Calculated properties

Formula; Space group; System; Method; Remark; Result; lab value
GaAlO3; Cm; +3% biaxial strain in the (100) plane; DFT (PBEsol); -; cell volume per atom 10.2 Å³/atom; -
rhombohedral GeSe; -; biaxial ε∥ = +1%, (0001) plane; DFT (PBE); -; "E_strain 1.377 meV atom⁻¹; half-trace of the in-plane stress tensor (compression negative) 0.937 GPa"; -
HfSiO4; C2; -; DFT (PBE); -; effective mass of electrons 0.65 m_0; -
SnSi3O8; #65; uniaxially strained by -1.6% along [001]; rigid-ion Morse (force field); -; "E_strain 2.985 meV atom⁻¹; tension-positive uniaxial stress -6.623 GPa"; -
Lu3TaO7; #20; -; r2SCAN meta-GGA; doubtful: it includes the strain energy of another functional's geometry; ΔEf -3.70 eV per atom; -
Fe2MnNi9; Cmmm; -; MACE-MPA-0 (machine-learned potential); -; ΔEf -0.10 eV per atom; -
SnCdSeTe; #99; -; DFT-LDA; -; compression modulus 51 GPa; -
Nb2CN; #6; -; DFT (PBEsol); -; cell volume per atom 10.8 Å³/atom; -
InBiO2; #99; -; DFT (PBE); -; cell volume per atom 19.3 Å³/atom; -
cubic Co3O4; -; -; r2SCAN meta-GGA; -; maximum local spin moment 2.430 Bohr magnetons; ordered moment = 3.26 μB (spinel, powder, for Co, 4.2 K, neutron diffraction)
MoAsBr; #187; -; rVV10; -; "elastic constant C33 52.60 GPa; elastic constant C44 13.43 GPa"; -
Ti2PtCu; P4/mmm; -; DFT (PBE); -; ΔEf -0.47 eV per atom; -
PbCdS2; #156; -; DFT (PBE); -; cell volume per atom 31.0 Å³/atom; -
Ta4Nb3C7; #166; +3% biaxial strain parallel to (0001), zero out-of-plane strain; DFT (PBE); -; average DOS within approximately ±0.4 eV of the Fermi level 0.350 states/eV per atom; -
LiNbSe3; #99; -; DFT (PBE); doubtful: it relaxed to a cell whose proportions differ from the given one's by over 8%; ΔEf -0.67 eV per atom; -
Co3Te4; #227; -; DFT (PBE); doubtful; "average DOS within approximately ±0.4 eV of the Fermi level 0.655 states/eV per atom; spin polarization around the Fermi energy -10.12 %"; -
SiGe; #166; -; PET-MAD-S 1.6 (machine-learned potential); -; min. optical phonon freq. at Γ (imag. as negative) 80.90 cm^-1; -
AuTlTe2; I-4m2; -0.75% biaxial strain in the (001) plane; MACE-MPA-0 (machine-learned potential); -; cell volume per atom 30.5 Å³/atom; -
K5AgS3; #189; -; HSE06@PBE; -; calculated min. direct gap 2.198 eV; -
WNb3S8; #187; biaxial ε∥ = +2%, (0001) plane; r2SCAN meta-GGA; doubtful; average DOS within approximately ±0.4 eV of the Fermi level 0.510 states/eV per atom; -
NiF2; #136; constrained to the MnF2 lattice; HSE03; -; "calculated min. direct gap 5.464 eV; maximum local spin moment 1.823 Bohr magnetons"; unstrained NiF2 (rutile, P42/mnm): ordered moment = 1.99 μB (powder, for Ni, neutron diffraction)
TiTaAl2; P4/mmm; -; DFT (PBE); -; ρλ product along [001] 10.82 10⁻¹⁶ Ω m²; -
cubic perovskite LaAlO3; -; +1.6% biaxial strain parallel to (001), zero out-of-plane strain; DFT (PBE); -; calculated E_gap 3.29 eV; unstrained LaAlO3 (perovskite): band gap = 5.6 eV (d-state bandgap)
GaCoO3; #221; -; revPBE; -; magnetic moment per atom 0.25 μB per atom; -